crystal  space group  system  functional  remark  result  lab value
tetragonal AgTlI2  I4/mcm  -  HSE06 hybrid DFT  -  calculated band gap 2.2 eV  -
monoclinic Hf2WAl2Ga  C2/m  -  DFT (PBEsol)  -  heat of formation -0.4 eV/atom  -
orthorhombic MoReS4  Pmmn  free-standing 2D crystal, number of layers: 2  DFT-LDA  -  electron work function 4.7 eV  -
orthorhombic BiCrO3  -  -  r2SCAN meta-GGA  not the ground state  largest single-site spin moment (m_max) 2.567 μB  BiCrO3 (C2/c): ordered moment = 2.55 μB (for Cr, by neutron diffraction)